DFT results

According to r2SCAN meta-GGA, CrCeGe3 (space group P6_3/mmc) has a volume of 19.2 A^3/atom. As measured, it has a volume of 18.74 Å³/atom (295 K, diffraction).